Simulation summary

Within WC, NbV in Pm$\bar{3}$m is found to have a DOS within ~0.2 eV of E$_{F}$ of 1.787 states/eV per atom and an avg. Fermi velocity v$_{F}$ of 4.183 10⁵ m/s.
KScPb$_{2}$O$_{6}$ in Amm2 (lattice fixed to that of KScTi$_{2}$O$_{6}$) was studied in GGA-PBE, where its calculated E$_{g}$ (direct) equals 1.404 eV.
Measurements on unstrained CoSi2 (Fm-3m) find a volume of 12.87 Å³/atom (diffraction). Within GFN1-xTB (tight binding), fluorite-type cobalt disilicide (ε_[111] = +0.5%, uniaxial) is found to have a volume of 13.7 Å³/atom.
Within r²SCAN, a two-dimensional crystal of Sc$_{2}$BiSbSe$_{4}$Te$_{2}$ (in-plane strain: -2%, biaxial) is found to have a m$_{e}$* of 0.90 m0.
Within HSE06@PBE, Y$_{3}$Si$_{6}$N$_{11}$ in P4bm (under biaxial strain of -1.5% in the (110) plane) is found to have a calculated E$_{g}$ (direct) of 4.581 eV.
Within LDA, GaVC2 in P3m1 is found to have a calculated energy gap of 0.00 eV.
Within GGA-PBEsol, a sheet of PbSnCl4 (+4% uniaxial strain along a shortest lattice vector, other dimensions held) is found to have a conduction band minimum below the vacuum level of 4.40 eV.
In the lab, unstrained ZnSe (wurtzite, P63mc) shows a band gap of 2.8 eV. Within HSE06@PBE, 2H-zinc(II) selenide (under biaxial strain of -1.5% in the (0001) plane) is found to have a calculated E$_{g}$ (direct) of 2.418 eV.
A two-dimensional crystal of ZrS$_{2}$ (zirconium(IV) sulfide) (+1% uniaxial strain along the shortest lattice vector) was studied in PET-MAD-S 1.6+D3(BJ) (machine-learned potential), where its energy difference ΔE with respect to the unstrained lattice equals 0.875 meV/atom and its uniaxial stress (tension positive) equals 0.721 N/m.
Cs3RbF4 in Cmmm was studied in GGA-PBE (remark: without LO-TO splitting), where its top zone-centre optical mode equals 225 cm^-1.
W$_{5}$Co in Cmmm (at 7.5 gigapascals) was studied in r²SCAN+rVV10, where its total magnetic moment per atom equals 0.38 Bohr magnetons per atom.
Within RPBE+D3, CeZn$_{5}$ in P6/mmm (under biaxial strain of -1.2% in the (11$\bar{2}$0) plane) is found to have a maximum local spin moment of 0.651 μ_B.
PbZn$_{2}$ in P6$_{3}$/mmc was studied in optB86b-vdW, where its volume equals 20.2 Å³/atom.
CaScBiTe$_{2}$Se$_{2}$ in P2/m was studied in GGA-PBEsol, where its lowest ω$_{opt}$(Γ) (< 0 if imaginary) equals 46.91 cm^-1.
Experimentally, Ti3Ag (P4/mmm) has a volume of 17.31 Å³/atom (diffraction). Ti$_{3}$Ag in Pm$\bar{3}$m was studied in r²SCAN, where its volume equals 17.0 Å³/atom.
AsBrZn$_{2}$ in R3m was studied in PBEsol+D3(BJ) (remark: doubtful: it includes the strain energy of another functional's geometry), where its formation energy per atom equals -0.30 eV atom⁻¹.
SiGeO$_{4}$ in P2$_{1}$ (under biaxial strain of +1.5% in the (001) plane) was studied in CHGNet 0.3.0 (machine-learned potential), where its volume equals 16.4 Å³/atom.
orthorhombic sodium hydroxide was studied in AM05, where its Hill-averaged shear modulus G$_{H}$ equals 16.25 GPa, its Young's modulus (Voigt–Reuss–Hill average) equals 39.33 GPa, its ΔE relative to P21/m equals 0.01 meV/atom, its Poisson's ratio (Hill) equals 0.210 and its polycrystalline P-wave velocity equals 4.664 km s⁻¹.
Ge2SnSe2Te in Imm2 (+3% shear strain between [001] and [100]) was studied in GGA-PBEsol, where its mean nearest-neighbour (NN) spacing equals 2.744 Å, its shortest Te–neighbor distance in the first coordination shell equals 2.780 Å and its longest Te–X distance (X = first-shell neighbor) equals 3.315 Å.
Within r²SCAN, rutile hafnium dioxide in P4$_{2}$/mnm is found to have a lowest ω$_{opt}$(Γ) (< 0 if imaginary) of 99.80 cm^-1.
Within r²SCAN, Cd$_{3}$MgZn$_{2}$O$_{6}$ in P31m (ε_[11$\bar{2}$0] = -0.5%, uniaxial) is found to have an energy difference ΔE with respect to the unstrained lattice of 0.089 meV/atom and a uniaxial stress (tension positive) of -0.391 GPa.
Within PET-OMat-S (machine-learned potential), PtIrSi$_{2}$ in Pmn2$_{1}$ (under biaxial strain of -2% in the (001) plane) is found to have a volume of 14.6 Å³/atom.
Within GGA-PBE, In$_{5}$ScN$_{6}$ in Pmm2 (lattice fixed to that of In$_{5}$AlN$_{6}$) is found to have a mean nearest-neighbour (NN) spacing of 2.124 Å and an avg. NN distance at the Sc site (4 neighbors) of 2.080 Å.
In experiments on Cu (Fm-3m), the transverse speed of sound is 2.25 km/s (torsion wave in bar) and the Debye temperature is 343 K (compiled low-temperature limit). Within GGA-PBE, Cu (copper) is found to have a transverse acoustic velocity v$_{T}$ in polycrystalline form of 2.395 km s⁻¹ and a θ$_{D}$^el of 349.9 K.